## C5H12N2S (P21/c), P = 2 GPa
r2SCAN+D4 results
volume per atom: 8 Å3/atom
lab value: C5H12N2S (P21/c) at ambient pressure: volume = 9.82 Å³/atom (293 K, diffraction)

## Zn2Mg4STe5 (P3m1)
DFT-PBEsol results
volume per atom: 23 Å3/atom

## HgBeGeSe4 (I-4)
DFT-PBEsol results
volume per atom: 24 Å3/atom

## PdMo (Pm-3m)
PET-OMAD-S (machine-learned potential) results
volume per atom: 15 Å3/atom

## In4Sn4Bi3Sb (P-43m), at 1 GPa
DFT-PBEsol results
volume per atom: 31 Å3/atom

## CoCr3 (Pm-3n)
DFT-r2SCAN results
volume per atom: 11 Å3/atom

## CuPdAu7 (P312)
EAM (force field) results
volume per atom: 16 Å3/atom

## Ge2TeS3 (C2), under uniaxial strain of -0.5% in the [010] direction
DFT-PBEsol results
volume per atom: 26 Å3/atom

## In2AgAu2Pt (R3m), P = 1.5 GPa
DFT-HSE06 results
volume per atom: 21 Å3/atom

## Au2CuPd7Sn2 (Cm)
DFT-r2SCAN results
volume per atom: 16 Å3/atom

## FeYC2 (Cc)
DFT (LDA) results
volume per atom: 11 Å3/atom

## RhV4Nb (F-43m)
DFT-HSE06 results
volume per atom: 14 Å3/atom

## Ba3GeO4 (P4/mmm)
MACE-MPA-0 (machine-learned potential) results
volume per atom: 20 Å3/atom

## In2TeSe (P3m1)
HSE06+D3 results
volume per atom: 33 Å3/atom

## chalcopyrite cadmium germanium arsenide
WC results
volume per atom: 26 Å3/atom

## Co10Cu2MoW3 (P4/mmm)
DFT-PBEsol results
volume per atom: 11 Å3/atom

## IrAsTe (Pmn21)
PBE0-1/3 results
volume per atom: 20 Å3/atom

## C2H6N10O2 (P-1), P = 4 GPa
vdW-DF3-opt2 results
volume per atom: 8 Å3/atom
lab value: C2H6N10O2 (P-1) at ambient pressure: volume = 8.73 Å³/atom (153 K, diffraction)

## PbSnCr6 (Pm-3)
DFT-PBEsol results
volume per atom: 14 Å3/atom

## U2Ta (P6/mmm)
DFT-r2SCAN results
volume per atom: 19 Å3/atom

## PdFe5Mn2 (Imm2)
DFT-PBEsol results
remark: not the ground state
volume per atom: 11 Å3/atom

## SnPb5Se6 (P-3m1)
SevenNet-0 (machine-learned potential) results
volume per atom: 30 Å3/atom

## TiIrCuAl5 (P3m1)
PET-OMAD-S (machine-learned potential) results
volume per atom: 15 Å3/atom

## GaAlZn4O7 (P63/mmc)
DFT-r2SCAN results
volume per atom: 11 Å3/atom